ZnIn2S4 (Fd-3m): theory against experiment

Volume: lab: 21.21 Å³/atom (diffraction) | calculated: DFT-LDA 20.64 Å³/atom; PET-OMAD-S (machine-learned potential) 21.16 Å³/atom
Lattice constant a: lab: 10.59 Å (diffraction); 10.622 Å | calculated: DFT-LDA 10.49 Å
Density: lab: 4.74 g/cm³ (spinel, prepared at 40 kbar and 670 K, quenched) | calculated: DFT-LDA 4.865 g/cm³